Calculated properties

Li4CaSeI4 (P3m1) was studied in r2SCAN meta-GGA, where its shear modulus μ equals 8 GPa and its elastic modulus equals 21 GPa.

Y2Cr2C3 (C2/m) was studied in r2SCAN meta-GGA, where its shear modulus μ equals 91 GPa and its elastic modulus equals 222 GPa.

KFe$_{2}$Ge$_{4}$O$_{11}$(OH) (C2/m, no. 12) was studied in r²SCAN+U, where its shear modulus μ equals 60 GPa and its elastic modulus equals 154 GPa.

KInTe$_{2}$ (I4/mcm, no. 140) was studied in r²SCAN+rVV10, where its shear modulus μ equals 14 GPa and its elastic modulus equals 34 GPa.

BaZrS$_{3}$ (Cmcm, no. 63) was studied in r2SCAN meta-GGA, where its shear modulus μ equals 40 GPa and its elastic modulus equals 99 GPa. In the lab, BaZrS3 (Pnma) shows a Young's modulus of 84.2 GPa (single crystal, nanoindentation).

Within r2SCAN meta-GGA, Ti4Ni4Si7 (I4/mmm) is found to have a shear modulus μ of 111 GPa and an elastic modulus of 278 GPa.

Within r²SCAN+rVV10, RbBC8 (P-6) is found to have a shear modulus μ of 64 GPa and an elastic modulus of 156 GPa.

YPtGe (I41md) was studied in r2SCAN meta-GGA, where its shear modulus μ equals 36 GPa and its elastic modulus equals 99 GPa.

Within r2SCAN meta-GGA, ScZrTa$_{3}$WC$_{4}$ (R3m, no. 160) is found to have a shear modulus μ of 158 GPa and an elastic modulus of 391 GPa.

W3BC2 (P-6m2) was studied in r2SCAN meta-GGA, where its shear modulus μ equals 205.3 GPa and its elastic modulus equals 519 GPa.

Within r2SCAN meta-GGA, C1b MnNiSb is found to have a shear modulus μ of 56 GPa and an elastic modulus of 144 GPa.

Within r²SCAN+rVV10, Pd$_{6}$Hg$_{9}$ZnTe$_{2}$ (P$\bar{4}$m2, no. 115) is found to have a shear modulus μ of 21.2 GPa and an elastic modulus of 59 GPa.

Within r2SCAN meta-GGA, ZrO2 (Pbcn) is found to have a shear modulus μ of 63.1 GPa and an elastic modulus of 165 GPa. In the lab, ZrO2 (monoclinic, P21/c) shows a shear modulus of 97 GPa (polycrystal, extrapolated to zero porosity). In the lab, ZrO2 (phase not stated) shows a Young's modulus of 200 GPa (structural ceramic).

Within r2SCAN meta-GGA, Mn$_{4}$PdPt$_{3}$ (I4/mmm, no. 139) is found to have a shear modulus μ of 90 GPa and an elastic modulus of 230 GPa.

Within r²SCAN+U+rVV10, WOCl$_{4}$ (I4, no. 79) is found to have a shear modulus μ of 11 GPa and an elastic modulus of 27 GPa.

CoPd5Ge3 (Amm2) was studied in r2SCAN meta-GGA, where its shear modulus μ equals 44 GPa and its elastic modulus equals 121 GPa.

Within r2SCAN meta-GGA, NaSn (R$\bar{3}$m, no. 166) is found to have a shear modulus μ of 10 GPa and an elastic modulus of 27 GPa.

Within r2SCAN meta-GGA, Na$_{2}$V$_{3}$O$_{7}$ (C2/m, no. 12) is found to have a shear modulus μ of 86 GPa and an elastic modulus of 213 GPa.

Within r2SCAN meta-GGA, CsBa$_{3}$V$_{7}$RuAs$_{8}$ (C2, no. 5) is found to have a shear modulus μ of 35 GPa and an elastic modulus of 87 GPa.

Mn$_{3}$Fe$_{4}$F$_{18}$ (I$\bar{4}$3m, no. 217) was studied in r²SCAN+U+rVV10, where its shear modulus μ equals 38 GPa and its elastic modulus equals 102 GPa.

TlNi$_{2}$Te$_{2}$ (I4/mmm, no. 139) was studied in r2SCAN meta-GGA, where its shear modulus μ equals 19 GPa and its elastic modulus equals 49 GPa.

AgNi2N4F5 (I4/mmm) was studied in r²SCAN+rVV10, where its shear modulus μ equals 13 GPa and its elastic modulus equals 32 GPa.

MgScTiS$_{4}$ (Pm, no. 6) was studied in r2SCAN meta-GGA, where its shear modulus μ equals 28 GPa and its elastic modulus equals 76 GPa.

ZnAl$_{4}$As$_{4}$Se (R3m, no. 160) was studied in r²SCAN+rVV10, where its shear modulus μ equals 41 GPa and its elastic modulus equals 105 GPa.

FeSi$_{2}$P$_{3}$ (Imm2, no. 44) was studied in DFT (PBEsol), where its shear modulus μ equals 49 GPa and its elastic modulus equals 128 GPa.

Ni$_{3}$VO$_{4}$(AsO$_{4}$) (C2/m, no. 12) was studied in r²SCAN+U, where its shear modulus μ equals 73 GPa and its elastic modulus equals 189 GPa.

SrTa$_{2}$H$_{7}$ (I4$_{1}$md, no. 109) was studied in r2SCAN meta-GGA, where its shear modulus μ equals 60 GPa and its elastic modulus equals 151 GPa.

In$_{2}$CrO$_{5}$ (Pnma, no. 62) was studied in r²SCAN+U, where its shear modulus μ equals 85 GPa and its elastic modulus equals 223 GPa.

CaCu5-type GdFe$_{5}$ was studied in r2SCAN meta-GGA, where its shear modulus μ equals 63 GPa and its elastic modulus equals 160 GPa.

Within r²SCAN+rVV10, ordered In0.75Al0.25Bi (P-42m, #111) is found to have a shear modulus μ of 14 GPa and an elastic modulus of 36 GPa.

Mo2MnRu3Zn2 (Pn-3m) was studied in r2SCAN meta-GGA, where its shear modulus μ equals 85 GPa and its elastic modulus equals 226 GPa.

L21 Cu$_{2}$ZrAl was studied in r2SCAN meta-GGA, where its shear modulus μ equals 55.3 GPa and its elastic modulus equals 147 GPa.